First-principles data

In2AlP2Sb in Imm2, +1% uniaxial strain along [001]
functional: PET-MAD-S 1.6+D3(BJ) (machine-learned potential)
volume: 26.4 Å³/atom

CsAuBr2Cl in Cm, no. 8, -2% isotropic strain within the (100) plane
functional: PET-OMat-S+D3(BJ) (machine-learned potential)
volume: 32.2 Å³/atom

MgCdGaAl3O8 in R3m, no. 160
functional: DFT-PBE
mean electron effective mass: 0.31 m_e

TaVN2 in P-6, no. 174, +1.5% [0001] uniaxial strain
functional: rev-vdW-DF2
remark: doubtful
density of states within about 0.4 eV of the Fermi level: 0.254 states/eV per atom

CsRbPdBr5Cl in Imm2, no. 44
functional: DFT-PBEsol
volume: 31.2 Å³/atom

InGaScAlO6 in Cm, no. 8, +3% [010] uniaxial strain
functional: r2SCANh
calculated smallest direct gap: 3.901 eV

MgCd2Zn3O6 in Cm, no. 8, +3.6% isotropic strain within the (100) plane
functional: DFT-PBEsol
hole mass (harmonic mean over directions): 0.344 m_e
energy relative to the unstrained cell: 13.69 meV/atom
mean in-plane stress, positive in tension: 4.767 GPa

CuBiSCl2 in Cmcm, no. 63
functional: optB88-vdW
remark: doubtful
hole mass (harmonic mean over directions): 1.255 m_e

wurtzite GaSb
functional: DFT-PBE
remark: without LO-TO splitting
highest zone-center phonon frequency: 213 cm-1
lab value: GaSb (F-43m): highest zone-centre phonon = 226 cm⁻¹ (by Raman scattering, on a bulk sample)

SiO2 in P6_422, no. 181, (0001) in-plane biaxial strain of +4.5%, no out-of-plane cell relaxation
functional: DFT-PBE
remark: doubtful
hole mass (harmonic mean over directions): 2.777 m_e

BaSi6N8 in Imm2, no. 44
functional: PET-OMat-S (machine-learned potential)
formation energy: -1.18 eV/atom

Mg2SbBr in R3m, no. 160
functional: SevenNet-0+D3(BJ) (machine-learned potential)
remark: doubtful: it relaxed to a cell whose proportions differ from the given one's by over 8%
lowest optical phonon at the zone centre (negative if imaginary): 35.49 cm⁻¹

NbMoCSi in Pmm2, no. 25
functional: MACE-MPA-0 (machine-learned potential)
lowest optical phonon at the zone centre (negative if imaginary): 95.96 cm⁻¹

FeCo2 in P-3m1, no. 164
functional: rVV10
volume: 11.3 Å³/atom

TiO2 in Pnma, no. 62, +2% isotropic strain within the (010) plane
functional: Buckingham (force field)
remark: doubtful: it relaxed to a cell whose proportions differ from the given one's by over 8%
volume: 17.7 Å³/atom
lab value: unstrained TiO2 (P42/mnm): volume = 10.38 Å³/atom (diffraction)

Ta3NbO10 in Amm2, no. 38, P = 4.5 GPa
functional: PBE0@PBE
calculated smallest direct gap: 5.682 eV